Simulation summary

wurtzite AlN (-2% biaxial strain in the (0001) plane) was studied in LAK, where its volume equals 10.1 Å³ per atom. Experimentally, unstrained AlN (P63mc) has a volume of 10.43 Å³/atom (diffraction). Within SevenNet-0+D3(BJ) (machine-learned potential), BN (space group F-43m) (-1.5% biaxial strain in the (001) plane) is found to have an energy relative to the unstrained cell of 5.058 meV/atom and a mean in-plane stress, positive in tension of -9.432 GPa. HfPtSi (space group F-43m) (+1.5% biaxial strain in the (111) plane, other dimensions held) was studied in SevenNet-l3i5 (machine-learned potential), where its energy relative to the unstrained cell equals 8.294 meV/atom and its mean in-plane stress, positive in tension equals 4.564 GPa. hcp Sc (space group P6_3/mmc) (at 6 GPa) was studied in DFT (LDA), where its density of states within about 0.2 eV of the Fermi level equals 1.713 states/eV per atom and its mean Fermi velocity equals 2.825 10⁵ m/s. Within PET-OMAD-S (machine-learned potential), L12 Cu3Pd (space group Pm-3m) is found to have a formation energy of -0.10 eV per atom. RbKMg2F6 (space group Fm-3m) was studied in DFT-PBEsol, where its transverse speed of sound in a polycrystal equals 3.590 km/s and its elastic Debye temperature equals 503.8 K. hexagonal La2O2S (+4.5% biaxial strain in the (0001) plane, other dimensions held) was studied in DFT (r2SCAN), where its electron effective mass equals 1.02 electron masses. CaMg2As2 (space group P-3m1) was studied in DFT (r2SCAN), where its volume equals 23.3 Å³ per atom. Experimentally, CaMg2As2 (P-3m1) has a volume of 23.26 Å³/atom (diffraction). HfTaC2 (space group P-3m1) was studied in SevenNet-0 (machine-learned potential), where its formation energy equals -0.49 eV per atom. Within DFT-PBEsol, diamond cubic Si (at 2 GPa) (remark: without LO-TO splitting) is found to have a highest zone-center phonon of 520 cm⁻¹. In experiments on Si (diamond cubic, Fd-3m) at ambient pressure, the highest zone-centre phonon is 520.4 cm⁻¹ (Raman spectroscopy). Within DFT-PBEsol, wurtzite ZnO (-1% uniaxial strain along [0001]) is found to have a lowest optical phonon at the zone centre (negative if imaginary) of 94.16 cm⁻¹, a mean lattice thermal conductivity at 300 K of 47.33 W/(m K), a lattice thermal conductivity across the c axis at 300 K of 45.29 W/(m K), a lattice thermal conductivity along the c axis at 300 K of 51.41 W/(m K) and a mean lattice thermal conductivity at 300 K with a single isotope of each element of 52.68 W/(m K). When unstrained ZnO (P63mc) is measured, the thermal conductivity is 54 W/(m K) (single crystal, along c, 300 K). When unstrained ZnO (hexagonal, P63mc) is measured, the thermal conductivity is 54 W/(m K) (300 K, mean over crystal axes). When unstrained ZnO (wurtzite, P63mc) is measured, the thermal conductivity is 60 W/(m K) (in the basal plane). Cd3HgS4 (space group Cm) was studied in Stillinger-Weber (force field), where its energy of mixing from CdS and HgS in the P63mc structure equals 0.058 meV/atom.